DFT results

In4SeS (R-3m), under 1 GPa / PBEsol / calculated band gap Eg 0.00 eV
AlGaN2 (P21/m) / RPA@r2SCAN / formation energy per atom 0.11 eV/atom
W3Au (Pm-3n) / LDA (VWN) / N(E) within ~0.2 eV of EF 0.702 states/eV per atom
SrNiPdAlSi (Pma2), lattice fixed to that of SrNiPdGaSi / r²SCAN / ⟨dNN⟩ 2.566 angstrom / average Al-site bond length (7 nearest neighbors) 2.699 angstrom
Ga3Al3P4As2 (P3m1) / HLE17 / conduction-band effective mass 0.15 m_0
PdPtSe2O6 (P-1) / LDA / calculated minimum direct band gap 1.206 eV
C5H3ClN2O2 (P1), under 4 GPa / r2SCAN+D3(BJ) / cell length a 3.406 angstrom / lattice parameter b 5.564 angstrom / cell parameter along the c axis 6.739 angstrom / ρ_calc 2.123 g/cc / ⟨dNN⟩ 1.223 angstrom / shortest N–X distance (X in the first shell) 1.224 angstrom [observed: C5H3ClN2O2 (P1): a = 3.76, b = 5.864, c = 7.019 Å (single crystal, 100 K, single-crystal X-ray diffraction, on the paper's own axes)]
MgCd3Zn2O6 (Cm) / MACE-MPA-0 (machine-learned potential) / G_VRH 27.65 GPa / Hill-averaged Young's modulus 76.03 GPa / Poisson's ratio (Voigt–Reuss–Hill average) 0.375 / polycrystalline longitudinal elastic wave velocity vl 4.951 km s⁻¹ / transverse wave speed cT in a polycrystalline solid 2.217 km s⁻¹ / elastic Debye temperature θD 305.6 K
NaCaLaBr6 (P3) / HSE06 / calculated band gap Eg 5.09 eV
NiSbSn (R-3m) / PBEsol / N(E) within ~0.2 eV of EF 0.519 states/eV per atom
SnPt3S3Se5 (Pm), under biaxial strain of +2% in the (001) plane / r2SCAN+D3(BJ) / cell length a 6.492 angstrom / lattice parameter b 3.755 angstrom / cell parameter along the c axis 10.69 angstrom / ρ_calc 7.618 g/cc / ⟨dNN⟩ 2.476 angstrom / shortest Pt–X distance (X in the first shell) 2.415 angstrom
CsInZnSe2 (Cmme) / r²SCAN / formation energy per atom -0.80 eV/atom
In4AlP4Sb (Imm2), +3% (001) biaxial strain, out-of-plane dimension fixed / r²SCAN (remark: doubtful) / extinction coefficient k at 589 nm 0.545
TiGeO4 (I-4) / SevenNet-l3i5 (machine-learned potential) / V/N 21.8 Å³/atom
MgCu2SiSSe3 (Cm), +1.6% biaxial strain in the (001) plane / HSE06 / V/N 21.6 Å³/atom
Ca3SiO (Imma), under biaxial strain of -3% in the (010) plane / LAK (remark: doubtful: the gap is so narrow that the bands may be crossed or inverted) / calculated band gap Eg 0.14 eV [observed: unstrained Ca3SiO (Imma): band gap = 0.87 eV (powder, diffuse reflectance)]
MgPb2SnS4 (C2/m) / PBEsol / G_VRH 31.36 GPa / Hill-averaged Young's modulus 80.35 GPa / Poisson's ratio (Voigt–Reuss–Hill average) 0.281 / polycrystalline longitudinal elastic wave velocity vl 4.098 km s⁻¹ / transverse wave speed cT in a polycrystalline solid 2.262 km s⁻¹
Ru4FeGa5 (P4/mmm) / PBEsol (remark: doubtful) / net spin moment 0.13 Bohr magnetons per atom
Ta6FeBi2 (P-62m), on the lattice of Ta6FeSb2 / PBEsol+DMFT / largest paramagnetic-state d-shell local moment at long times 0.129 μ_B / largest unscreened (instantaneous) d-shell local moment 1.730 μ_B / quasiparticle mass renormalization 1.055
Ti5Ir (Cmmm) / MS-B86bl (remark: doubtful: it includes the strain energy of another functional's geometry) / total-energy difference E − E_C2/m 16.66 meV atom⁻¹
Pb2Sn2HgS5 (R3m) / r²SCAN / calculated minimum direct band gap 0.456 eV
SrBiO3 (C2/m) / WC / calculated minimum direct band gap 1.043 eV
Ti3Mo4 (I4/mmm) / r²SCAN / ρ_calc 7.939 g/cc / ⟨dNN⟩ 2.710 angstrom / cell length a 3.154 angstrom / cell parameter along the c axis 22.18 angstrom / average Ti-site bond length (8 nearest neighbors) 2.749 angstrom
TaNb2ReS8 (P-6m2) / r2SCAN+D3(BJ) / ρ_calc 5.895 g/cc / ⟨dNN⟩ 2.446 angstrom / cell length a 3.307 angstrom / cell parameter along the c axis 24.07 angstrom / average Re-site bond length (6 nearest neighbors) 2.395 angstrom
AsInPbCl6 (P312) / PBEsol / hole conductivity effective mass (directional harmonic mean) 0.479 m_0
Zr6CuP2 (P-62m) / PET-MAD-S 1.6 (machine-learned potential) / V/N 18.9 Å³/atom
SnSiC4P8 (P-43m) / HSE06 / calculated band gap Eg 0.00 eV
Zr2Te (Cmcm), under biaxial strain of -3% in the (010) plane / HSE06 / calculated band gap Eg 0.00 eV
Sr2Ti2Sb2OF2 (I4/mmm), under biaxial strain of +0.75% in the (001) plane / r²SCAN / N(E) within ~0.2 eV of EF 0.396 states/eV per atom / ΔE vs. the undeformed cell 1.039 meV atom⁻¹ / direction-averaged in-plane stress σip (positive for tension) 1.196 GPa
K2AcBiTe4 (P2/m) / PET-MAD-S 1.6 (machine-learned potential) / incompressibility 25 GPa
beta1-trinickel silicide / PET-OMAD-S (machine-learned potential) / V/N 10.4 Å³/atom
Nb6Cr2Sn (Imm2), +3% (001) biaxial strain, out-of-plane dimension fixed / PBEsol / N(E) within ~0.2 eV of EF 1.087 states/eV per atom / ΔE vs. the undeformed cell 33.20 meV atom⁻¹ / direction-averaged in-plane stress σip (positive for tension) 10.41 GPa